DFT results

Within r²SCAN+D3(BJ), ZrSe2 [I41/amd] is found to have an energy relative to the P42/nmc structure of -126.4 meV/atom.
hexagonal hafnium molybdenum nitride (HfMoN₂) [P6̄m2] (+1.6% [11̄00] uniaxial strain, lateral dimensions fixed) was studied in DFT (PBEsol), where its calculated band gap equals 0.00 eV.
V6GaSi [Pm-3] was studied in DFT (PBE), where its lattice constant a equals 4.754 Å, its density equals 6.235 g/cm³, its mean distance to the nearest neighbour equals 2.395 Å, its shortest distance from Ga to its first shell of neighbours equals 2.673 Å and its longest distance from Ga to its first shell of neighbours equals 2.673 Å.
SnNiPF [P4/mmm] (at 8 GPa) was studied in HSE06 hybrid DFT (remark: doubtful: the cells may be in different spin or electronic states, so their differences needn't come from the stated change), where its largest spin moment on one atom equals 0.862 μB.
monoclinic cobalt palladium nickel silicide (CoPdNi₂Si₈) [Cm] was studied in r2SCAN meta-GGA, where its volume equals 13.5 Å³ per atom.
Within r²SCAN+rVV10, trigonal gold chromium sulfide (AuCrS₂) [P3̄m1] is found to have a largest spin moment on one atom of 3.109 μB.
tetragonal erbium niobium oxide (ErNbO₄) [I4̄m2] ((001) biaxial strain, ε = +3%) was studied in DFT (PBEsol), where its lattice constant a equals 4.113 Å, its lattice constant c equals 10.44 Å, its density equals 6.096 g/cm³, its mean distance to the nearest neighbour equals 2.020 Å, its shortest distance from O to its first shell of neighbours equals 1.938 Å and its longest distance from O to its first shell of neighbours equals 2.163 Å.
Within DFT (PBEsol), tetragonal strontium manganese oxide (Sr₂MnO₄) [I4/mmm] is found to have a volume of 12.5 Å³ per atom. In the lab, it shows a volume of 12.80 Å³/atom (diffraction).